{"formula": "Au4AgIn", "sg": "C2/m", "xc": "MACE-MPA-0 (machine-learned potential)", "mean atomic volume [Å^3/atom]": 19}
{"formula": "B1 YN", "case": "uniaxial [001] strain of -1.5%", "xc": "PBEsol", "mean atomic volume [Å^3/atom]": 14, "experimental value": "unstrained YN (Fm-3m): volume 14.50 Å³/atom (diffraction)"}